DFT results

[HSE06] chalcopyrite zinc silicon diarsenide, at 1.5 GPa: calculated direct gap Eg,dir = 1.784 eV [observed: ZnSiAs2 (chalcopyrite, I-42d) at ambient pressure: smallest direct gap 2.12 eV (300 K, A transition, pseudodirect material)]
[HSE06] BAl4As4Sb (space group I-4m2), +4.5% shear strain between [100] and [001]: calculated direct gap Eg,dir = 1.016 eV, strain-induced change in total energy = 7.674 meV atom⁻¹, tangential stress = 2.468 GPa
[DD-r2SCANH] rhombohedral In₃Al₄P₄As₃ (space group R3m), at 4 GPa: calculated direct gap Eg,dir = 2.273 eV
[r2SCAN+D3(BJ)-ATM] alpha-cristobalite germanium(IV) oxide: calculated direct gap Eg,dir = 4.183 eV [observed: GeO2 (rutile, P42/mnm): band gap 4.68 eV (10 K, optical absorption)]